DFT results

crystal	symmetry	system	functional	remark	result	experiment
copper niobium oxide (Cu3Nb2O8)	P-1	-	hybrid DFT (HSE06)	not the ground state	calculated energy of the lowest unoccupied state relative to the highest occupied state 2.928 eV; largest on-site spin moment 0.761 Bohr magnetons	ordered moment 0.69 μB (triclinic, polar helicoidal magnetic phase, powder, for Cu, 1.6 K)
stannite-type Cu2CdSnTe4	-	point defect Fe_Cu, 1/8 substitution	HISS	-	calculated energy of the lowest unoccupied state relative to the highest occupied state 1.072 eV; net spin magnetisation per cell 3 Bohr magnetons; largest on-site spin moment 2.904 Bohr magnetons	-
In4Al3P2As5	P1	point defect As_Al^0 (next to 4 As), simulation box of 28 atoms	DFT (PBEsol)	-	calculated energy of the lowest unoccupied state relative to the highest occupied state 0.074 eV	-
La6SiGe2Se3	C2/m	-	HISS	-	calculated energy of the lowest unoccupied state relative to the highest occupied state 0.000 eV	-